DFT (PBEsol) run on MnFeHfGa2 [I-4m2], lattice fixed to that of MnFeHfSi2 finished: density of states N(E) averaged over approximately EF ± 0.2 eV = 0.559 states/eV per atom, spin polarization around the Fermi energy = -12.70 %, maximum site-projected spin moment = 2.157 Bohr magnetons, K_MCA (> 0 for an easy axis) = 2.920 MJ/m³, M_orb for the most magnetic atomic species = 0.011 Bohr magnetons
DFT (r2SCAN) run on BaTiO3 (barium metatitanate) [P63/mmc] finished: cell volume per atom = 15 Å³ per atom; vs lab value: BaTiO3 (R3m): volume = 12.84 Å³/atom (diffraction)
DFT (r2SCAN) run on Sn2Pb2SeTe3 [Cmmm], pressure: 3 GPa finished: maximum first-shell Sn–neighbour separation r_max = 3.192 Å, change in cell volume = -5.723 %
DFT (PBEsol) run on Hf2MnPt9 [P4/mmm] finished: shear sound speed (polycrystalline) = 2.352 km s⁻¹, elastic Debye temperature θD = 314.8 K
PBEsol+DMFT run on Mn2ClI5 [Amm2] finished: highest long-lived on-site d-electron moment in the paramagnetic (PM) phase = 4.339 Bohr magnetons, maximum equal-time d-shell moment = 4.427 Bohr magnetons
r2SCAN+rVV10 run on NbRu2Co [Pmm2] finished: cell volume per atom = 14 Å³ per atom
TM run on In2Al4N3As3 [P3m1] finished: density of states N(E) averaged over approximately EF ± 0.4 eV = 0.090 states/eV per atom
SCAN+rVV10 run on MgCd2Zn2O5 [I-4m2], +0.8% biaxial strain parallel to (001) finished: cell volume per atom = 13 Å³ per atom
DFT (r2SCAN) run on TiZr3S6Se2 [R-3m] finished: median photon energy hν for optical transitions = 2.789 eV
DFT (r2SCAN) run on NiCuAl [Imma] finished: mass density = 6.664 g/cc, mean NN distance = 2.437 Å, a = 4.594 Å, b-axis length = 5.070 Å, lattice parameter c = 6.385 Å, Ni-site bond length averaged over the 16 nearest neighbours = 2.804 Å
PET-OMat-S (machine-learned potential) run on Ta4Mo [R-3m] finished: single-crystal elastic constant C44 = 51.18 GPa, polycrystalline Poisson's ratio ν (Hill average) = 0.390, longitudinal sound velocity vl (polycrystalline) = 4.117 km s⁻¹, shear sound speed (polycrystalline) = 1.750 km s⁻¹, elastic Debye temperature θD = 226.0 K
DFT (r2SCAN) run on Ba2Mn2Rh2As3P [C2], pressure: 3 GPa finished: a = 5.666 Å, b-axis length = 12.29 Å, lattice parameter c = 5.670 Å, mass density = 7.119 g/cc, mean NN distance = 2.509 Å, minimum first-shell distance around Rh = 2.254 Å
DFT (PBEsol) run on WHfO4 [P4/nbm] finished: cell volume per atom = 10 Å³ per atom
PET-OMat-S (machine-learned potential) run on Ti3Au5 [P4/mmm] finished: Hill shear modulus = 30.33 GPa, VRH Young's modulus = 85.02 GPa, single-crystal elastic constant C11 = 153.3 GPa, single-crystal elastic constant C12 = 149.4 GPa, single-crystal elastic constant C13 = 120.8 GPa, single-crystal elastic constant C33 = 209.2 GPa
DFT (LDA) run on Co2PdCu2 [C2/m], 120° spin spiral finished: maximum site-projected spin moment = 1.407 Bohr magnetons, total energy relative to the calculation initialised with parallel magnetic moments = 155.8 meV per Co atom
DFT (PBEsol) run on Al4Si2SeS [P1] (remark: doubtful: the gap is so narrow that the bands may be crossed or inverted) finished: computed energy gap = 0.1 eV
DFT (PBEsol) run on FeCo2Pd [P4/mmm], lattice fixed to that of FeCo2Ni finished: computed energy gap = 0.0 eV
rev-vdW-DF2 run on LiMnI4 [P2/m] finished: net magnetic moment μ = 0.7 Bohr magnetons per atom
DFT (PBEsol) run on O'3-sodium nickel dioxide, +1.5% biaxial strain parallel to (001) finished: cell volume per atom = 10 Å³ per atom; vs lab value: unstrained NaNiO2 (C2/m): volume = 9.98 Å³/atom (diffraction)
DFT (LDA) run on MnTe [R-3m] finished: net magnetic moment μ = 0.0 Bohr magnetons per atom
DFT (LDA) run on InGa6Sb7 [R3] (remark: doubtful: it includes the strain energy of another functional's geometry) finished: formation enthalpy = -0.1 eV per atom
DFT (r2SCAN) run on SrCoAlO6 [P-31c] finished: mass density = 3.959 g/cc, mean NN distance = 1.904 Å, a = 4.903 Å, lattice parameter c = 10.86 Å, Al-site bond length averaged over the 6 nearest neighbours = 1.878 Å
PET-OMat-S (machine-learned potential) run on Ti8NiZn3 [P4/mmm] finished: bulk modulus K = 110 GPa
r2SCAN+D3(BJ) run on β-indium(II) selenide finished: computed energy gap = 0.9 eV; vs lab value: band gap = 1.27 eV (300 K, optical absorption)
PET-OMat-S (machine-learned potential) run on Y2AuMg [Fm-3m], +2% biaxial strain in the (111) plane finished: E_strain = 6.290 meV/atom, average in-plane stress (tensile positive) = 2.008 GPa
DFT (r2SCAN) run on La2Ni3MnSi4 [P-4m2], lattice fixed to that of La2Ni3MnGe4 finished: computed energy gap = 0.0 eV
DFT (r2SCAN) run on V2Fe2Co3 [R3m] finished: formation enthalpy = 0.1 eV per atom
hybrid DFT (HSE06) run on CaLa2ZrO6 [R-3] finished: computed energy gap = 5.9 eV
DFT (r2SCAN) run on AgPS2 [P4mm] finished: formation enthalpy = -0.1 eV per atom
PET-OMat-S (machine-learned potential) run on TiMoNiAl5 [Pmm2] (remark: without LO-TO splitting) finished: highest optical phonon frequency at Γ = 388 cm-1
optB88-vdW run on Zn2InPN4 [I-4] (remark: doubtful) finished: mh* (harmonic average over directions) = 0.984 m_e
OFR2 run on InAlS2 [I-42d] (remark: doubtful: it includes the strain energy of another functional's geometry) finished: ΔE (vs. I4/mcm phase) = 131.6 meV/atom